Calculations on Pt (space group Fm-3m) with LDA yield a mean atomic volume of 14.9 Å³ per atom. In experiments on it, the volume is 15.09 Å³/atom (diffraction). With rev-vdW-DF2, we obtain for Pb1 Se4 W1 (space group P2/m, No. 10) a mean atomic volume of 24.6 Å³ per atom. Calculations on spinel CuIn5S8 with GGA-PBE yield a mean atomic volume of 23.2 Å³ per atom. Calculations on Al2Ga3P5 (space group R3m) with MACE-MPA-0 (machine-learned potential) yield a mean atomic volume of 20.8 Å³ per atom. With r²SCAN, we obtain for CsCl-type TiRu (at 5 GPa) a mean atomic volume of 14.2 Å³ per atom. Experiment gives TiRu (Pm-3m) at ambient pressure a volume of 14.47 Å³/atom (diffraction). With GGA-PBE, we obtain for SrZrO3 (space group Pm-3m) (at 5 GPa) a mean atomic volume of 14.2 Å³ per atom. When SrZrO3 (Pnma) at ambient pressure is measured, the volume is 13.79 Å³/atom (diffraction). With GGA-PBEsol, we obtain for Au1 Ni1 O2 (space group P63/mmc, No. 194) (ε_[1-100] = +1.5%, uniaxial) a mean atomic volume of 11.2 Å³ per atom. With GGA-PBEsol, we obtain for Co6 Ge5 Sn1 Zr1 (space group P-6m2, No. 187) a mean atomic volume of 13.3 Å³ per atom. With r2SCAN+D3(BJ), we obtain for Se4 Sn1 Ti1 (space group P2/m, No. 10) ((100) plane strained biaxially by -2%) a mean atomic volume of 23.9 Å³ per atom. Calculations on Cu2TlTe2 (space group I4/mmm) with GGA-PBE yield a mean atomic volume of 25.5 Å³ per atom. With PET-OMat-S (machine-learned potential), we obtain for Mg2STe (space group P-4m2) a mean atomic volume of 28.3 Å³ per atom. Calculations on C2 Sc4 Se1 Te1 (space group R3m, No. 160) with GGA-PBEsol yield a mean atomic volume of 21.7 Å³ per atom. Calculations on Pt2 Si1 V1 (space group P21/m, No. 11) with PET-OMat-S (machine-learned potential) yield a mean atomic volume of 15.2 Å³ per atom. Calculations on B2 CsCl with GGA-PBE yield a mean atomic volume of 37.0 Å³ per atom. Measurements on it find a volume of 34.84 Å³/atom (diffraction). Calculations on Ga1 In1 Sb2 (space group Ima2, No. 46) with GGA-PBEsol yield a mean atomic volume of 31.6 Å³ per atom. Calculations on O3 Pb1 Ti1 (space group Amm2, No. 38) with SevenNet-l3i5 (machine-learned potential) yield a mean atomic volume of 13.1 Å³ per atom. In experiments on O3 Pb1 Ti1 (P4mm), the volume is 12.63 Å³/atom (diffraction).